First-principles data

Crystal  Symmetry  System  Theory  Result  measured
LaY2B6  R-3m  -  r2SCAN-L  formation energy -0.45 eV per atom  -
TaW6  I4/mmm  (001) surface, 11.1 Å film  HSE06  density of states within about 0.2 eV of the Fermi level 0.778 states/eV per atom  -
Ag4TiSiTe6  Cm  -  HSE06  formation energy -0.28 eV per atom  -
ordered Sc0.25Al0.75N  Amm2  -  DD-RSH-CAM  theoretical widest gap near the Fermi level 4.916 eV; theoretical gap between filled and empty levels 4.916 eV  -
Cu7Si  Fm-3m  Ga replacing Si, substitution level 1/4  r2SCAN  lattice constant a 7.183 Å; mean distance from the doped site to its 12 nearest neighbours 2.569 Å; change in volume per atom 0.678 %  -
ScNbSi  P4/nmm  -  r2SCAN  formation energy -0.69 eV per atom  -
AgBrCl  P2_1/m  ultrathin sheet, 1-layer  HSE12s+SOC  work function 7.11 eV  -
AsSeCl  -  neutral antisite As on the Se sublattice in a sheet, periodic cell with 36 atoms  PBEsol  height between the outermost atoms 3.220 Å; mean outward shift of the defect site's first shell of neighbours -0.091 Å; largest shift of a host atom 0.174 Å  -
SnI2O6F2  P21  sheet, 2 layers  optB88-vdW  theoretical smallest direct gap 3.310 eV  bulk SnI2O6F2 (P21): band gap = 4.08 eV
MgLaY (100) surface  I4mm  slab thickness = 3.7 Å  PBEsol  theoretical band gap 0.00 eV  -
ScRh2Si  I4/mmm  neutral Sc vacancy, 32-atom cell, μi = μi(pure element)  r2SCAN  formation energy 2.79 eV  -
LaRh4Hg  F-43m  -  BEEF-vdW  density of states within about 0.4 eV of the Fermi level 1.370 states/eV per atom  -